InB2P2As (P3m1, trigonal), Sb_{As} center, 1 in 4 / TASK / electronic DOS in a window of about ±0.4 eV centered on the Fermi energy: 0.071 states/eV per atom
Sn3Np (P4/mmm, tetragonal), Ca_{Np} center, 1 in 8 / PBEsol / lattice parameter a: 4.601 Å / lattice parameter c: 4.544 Å / average distance from the dopant site to its 12 nearest neighbors: 3.256 Å / ΔV_atom/V_atom: 0.872 %
ordered Hf0.5Zr0.5As0.5P0.5 (P63mc, hexagonal), Sb_{P} center, 1 in 8 / r2SCAN / lattice parameter a: 3.774 Å / lattice parameter c: 12.67 Å / average distance from the dopant site to its 6 nearest neighbors: 2.783 Å / ΔV_atom/V_atom: 2.329 %
VOBr2 (Immm), sheet, 3 layers / HISS / largest single-site spin moment (m_max): 0.901 Bohr magnetons
FeSi2(1 1 0) slab (P4/mmm, tetragonal), 11.4 Å film / optB86b-vdW / work function Φ: 5.02 eV [measured: FeSi2 (Cmce): work function 4.7 eV (film, ultraviolet photoelectron spectroscopy)]
RuCa3NaO6 (R-3c, rhombohedral) / PBEsol (remark: not the ground state) / largest single-site spin moment (m_max): 1.609 Bohr magnetons
CrPS3Te, Zn substituting for Cr in a sheet, 1 in 6 / HSE06 / electron affinity (EA): 5.96 eV
Sc5BiTe4 (Immm), (010) surface, 5.8 Å film / r2SCAN / electronic DOS in a window of about ±0.2 eV centered on the Fermi energy: 0.755 states/eV per atom
CoUP2(1 0 0) slab (P4/nmm, tetragonal), 7.3 Å film / BEEF-vdW (remark: doubtful: it includes the strain energy of another functional's geometry) / specific surface energy: 1.59 J/m2
PtRhCo2V2 (Pm, monoclinic) / r2SCAN / electronic DOS in a window of about ±0.4 eV centered on the Fermi energy: 0.986 states/eV per atom / excess enthalpy over a mechanical mixture of Cmmm V2Rh3Pt and Cmmm V2Co3Pt: 5.359 meV atom⁻¹
Al3In3As5Sb (P3m1, trigonal), neutral V_{As} center (site 3 of 5), 36-atom cell, from the pure elements / vdW-DF-C09 (remark: doubtful: it includes the strain energy of another functional's geometry) / formation energy: 2.38 eV
Nb8TaTi2(1 0 0) slab (C2/m, monoclinic), 11.6 Å film / r2SCAN / nearest-neighbor distance averaged over all atoms: 2.712 Å / film thickness measured between the outermost atomic centers: 10.80 Å / shortest interatomic distance d_min: 2.622 Å
Zn2Mg2Sr (I4/mmm, tetragonal) / PET-MAD-S 1.6 (machine-learned potential) / lowest zone-center optical phonon frequency (negative if imaginary): 101.9 cm⁻¹
Ba4TeSe3 (Im-3m) / MS2 (remark: doubtful: it includes the strain energy of another functional's geometry) / ΔHf: -1.92 eV atom⁻¹
Y2CaO4 (Fd-3m, cubic) / MACE-MPA-0 (machine-learned potential) / shear modulus (VRH average): 42.83 GPa / E_Hill: 113.3 GPa / c11: 144.4 GPa / c12: 87.60 GPa / c44: 56.45 GPa / ν_VRH: 0.323
ordered MgNi5As0.5P1.5 (C2, monoclinic) / HSE03 / theoretical energy band gap: 0.00 eV